Computed values

[GGA-PBE] CoFePtTi [P4mm], [110] axis strained uniaxially by +2%: V/N = 13.8 Å^3/atom
[rVV10] ordered PbS0.5Se0.5 [Pmm2], at 1.5 gigapascals: V/N = 28.2 Å^3/atom
[GGA-PBEsol] ordered Hf0.25Ti0.75Si [Pmmm], (001) biaxial strain, ε = +1.5%: V/N = 15.1 Å^3/atom
[GGA-PBEsol] BaCsI3 [Pnma], [001] axis strained uniaxially by -2.25%: V/N = 47.7 Å^3/atom
[GGA-PBE] R8 germanium, (0001) biaxial strain, ε = +0.8%: V/N = 21.8 Å^3/atom; vs expt.: unstrained Ge (Fd-3m): volume = 22.64 Å³/atom (298 K, diffraction)
[MACE-MPA-0 (machine-learned potential)] Ge2MgO6Zn [R3], [11-20] axis strained uniaxially by +1.2%: V/N = 10.3 Å^3/atom
[GGA-PBEsol] ordered Mo0.5W0.5O3 [P4mm], (110) biaxial strain, ε = -1.2%: V/N = 13.6 Å^3/atom
[DFT-LDA] CdO2Sn [P4/nmm]: V/N = 15.5 Å^3/atom
[DFT-LDA] ordered Sc0.8In0.2N [Immm], [001] axis strained uniaxially by +2.4%: V/N = 11.3 Å^3/atom
[r²SCAN+rVV10] pyrite-type palladium diselenide, (010) biaxial strain, ε = -1.5%: V/N = 20.2 Å^3/atom; vs expt.: unstrained PdSe2 (Pbca): volume = 21.20 Å³/atom (diffraction)
[GGA-PBEsol] As2Ga4NP [Aem2]: V/N = 18.6 Å^3/atom
[MACE-MPA-0 (machine-learned potential)] FeGaMn [P63/mmc]: V/N = 12.8 Å^3/atom
[DFT-LDA] ordered Zr0.25Ti0.75O2 [P1], (001) biaxial strain, ε = -0.5%: V/N = 11.7 Å^3/atom
[r²SCAN] manganese diboride (MnB2) [P6/mmm] (remark: not the ground state; doubtful): V/N = 8.0 Å^3/atom; vs expt.: volume = 7.92 Å³/atom (diffraction)
[SevenNet-0 (machine-learned potential)] C2Pb5Si [P3m1], (0001) biaxial strain, ε = +0.75%: V/N = 24.5 Å^3/atom
[DFT-LDA] Zn2SnGeO6 [R3], +1.5% biaxial strain in the (0001) plane: V/N = 10.3 Å^3/atom
[r²SCAN] Sn2GeC7 [Imm2]: V/N = 11.7 Å^3/atom
[CHGNet 0.3.0 (machine-learned potential)] GaInMgO4 [R3m]: V/N = 12.1 Å^3/atom
[rev-vdW-DF2] CdPbSSe [R3m], (10-10) biaxial strain, ε = -2%: V/N = 24.9 Å^3/atom
[PET-MAD-S 1.6 (machine-learned potential)] BRe3 [Cmcm]: V/N = 12.4 Å^3/atom; vs expt.: volume = 12.21 Å³/atom (diffraction)
[GFN1-xTB (tight binding)] 2H-silicon: V/N = 22.0 Å^3/atom; vs expt.: Si (Fd-3m): volume = 20.02 Å³/atom (298 K, diffraction)
[GGA-PBEsol] Co2La3 [R-3]: V/N = 23.2 Å^3/atom
[GGA-PBEsol] cubic rubidium selenide: V/N = 41.9 Å^3/atom; vs expt.: volume = 42.97 Å³/atom (diffraction)
[GGA-PBE] Au4MgS6 [R-3m]: V/N = 26.6 Å^3/atom